Simulation summary

When a (32-2)-oriented surface of V3Ti4 in P21/m is calculated with r2SCAN meta-GGA, the work function is 3.5 eV.
We ran r2SCAN meta-GGA on V2Ga4O9 in C2/m and found that its magnetic moment is 0.0 μB per atom.
We ran r2SCAN meta-GGA on AlCd2AgS4 in Pmn21 and found that its shear modulus is 19 GPa and its Young's modulus is 51 GPa.
We ran r2SCAN meta-GGA on D022 Ga3Ta and found that its ratio of the second-greatest to the greatest of the three principal plasma energies is 1, its share of sunlight that a flat surface absorbs is 48 %, its plasmonic quality −ε1/ε2 at 1064 nm is 0.00, its reflectance at 1064 nm is 49 % and its contrast of the reflectance between polarisations at 1064 nm is 5 points.
When ordered MgSe0.2S0.8 in R-3m is calculated with HSE06 hybrid DFT, the volume is 18 Å³ per atom.
We ran r2SCAN meta-GGA on cubic Mg2Si (remark: without LO-TO splitting) and found that its highest zone-center phonon is 287 cm⁻¹. Experiment gives it a highest zone-centre phonon of 266.9 cm⁻¹ (300 K, infrared-active TO mode).
We ran r2SCAN+rVV10 on pyrochlore Sc2Ge2O7 and found that its theoretical band gap is 4.3 eV.
We ran derived from AMSET without the carriers' screening of phonons (r2SCAN's bands fitted to HSE06's, with spin-orbit coupling), and from the phonons' Boltzmann equation (r2SCAN) on WLu6O12 in R-3 (temperature: 300) and found that its peak figure of merit with electrons at 900 K for the lattice scaled from 300 K is 0.0147.
We ran r2SCAN meta-GGA on Ti4CrN5 in I4/m and found that its density is 5.55 g/cm³, its energy above competing phases is 28 meV/atom, its cohesive energy is 6.32 eV/atom and its states at Fermi level is 0.45 per eV per atom.
We ran r2SCAN meta-GGA on the (302) surface of Ni3Sn2 in Pnma (no spin) and found that its work function is 4.7 eV.
When Ca2Nb2O7 in C2/m is calculated with G0W0@r2SCAN (with r2SCAN's spin-orbit coupling added), the theoretical least direct gap by G0W0 with spin-orbit coupling is 6.65 eV and the theoretical excess of the least direct gap over the band gap by G0W0 with spin-orbit coupling is 0.09 eV.
We ran HSE06 hybrid DFT on ordered ZnTe0.25S0.75 in P-43m and found that its volume is 22 Å³ per atom.
When the (11-1) surface of Sc4ZrO in C2/c is calculated with r2SCAN meta-GGA, the surface energy is 1.5 J/m².
We ran r2SCAN+rVV10 on a (112)-oriented surface of ordered Zr0.75Ti0.25O2 in I-42m and found that its surface energy is 1.6 J/m².
We ran r2SCAN meta-GGA on a (110)-oriented surface of BiAl2P in I-42d and found that its surface energy is 0.7 J/m².
We ran Boltzmann equation in PET-MAD, on a structure that the potential relaxed and DFT didn't on CdF2 in Fm-3m (temperature: 300) and found that its share of the lattice thermal conductivity that is tunnelling between modes at 300 K by the Boltzmann equation in a learned potential is 8.83 %, its share of the heat-carrying phonons' scattering that is by four-phonon collisions at 300 K by the Boltzmann equation in a learned potential is 8.8 %, its free path beyond which half of the heat is carried at 300 K by the Boltzmann equation in a learned potential is 3.8 nm, its lattice thermal conductivity along a at 300 K by the Boltzmann equation in a learned potential is 4.68 W/(m K), its lattice thermal conductivity along b at 300 K by the Boltzmann equation in a learned potential is 4.68 W/(m K) and its lattice thermal conductivity along c at 300 K by the Boltzmann equation in a learned potential is 4.68 W/(m K). Experimentally, it has a thermal conductivity of 4.4 W/(m K) (300 K, steady-state longitudinal heat flow).
We ran r2SCAN meta-GGA on the (110) surface of Sr3Sn5O12 in Ia-3d (remark: perhaps lowered by a distortion) and found that its surface energy is 0.4 J/m².
We ran r2SCAN meta-GGA on ordered CdSiAs0.5P1.5 in C2 and found that its density is 4.26 g/cm³, its energy above competing phases is 3 meV/atom and its cohesive energy is 3.33 eV/atom.
We ran r2SCAN meta-GGA on GaZr5Sb3 in P63/mcm and found that its density is 7.78 g/cm³, its energy above competing phases is -58 meV/atom, its cohesive energy is 5.20 eV/atom and its states at Fermi level is 0.38 per eV per atom.
When ordered MgSn0.5Si0.5P2 in I-4 is calculated with r2SCAN meta-GGA, the lattice thermal conductivity in its best direction at 300 K by the Boltzmann equation in r2SCAN is 17.04 W/(m K) and the rise in the lattice thermal conductivity in r2SCAN at 300 K with one isotope of each element is 4.9 %.
When a (101)-oriented surface of CdAg2GeS4 in I-4 is calculated with r2SCAN+rVV10, the surface energy is 0.5 J/m².
When Al10Mn2Ca in Fmmm is calculated with r2SCAN meta-GGA, the formation energy is -0.2 eV per atom.
We ran r2SCAN meta-GGA on CaGeO3 wollastonite in P-1 and found that its volume is 15 Å³ per atom. When it is measured, the volume is 14.31 Å³/atom (diffraction).
We ran r2SCAN meta-GGA on schafarzikite-type ZnSb2O4 and found that its electronic permittivity is 4.50, its lowest optical vibration at Γ is 52 cm⁻¹ and its highest vibration at Γ, with the longitudinal shift is 740 cm⁻¹.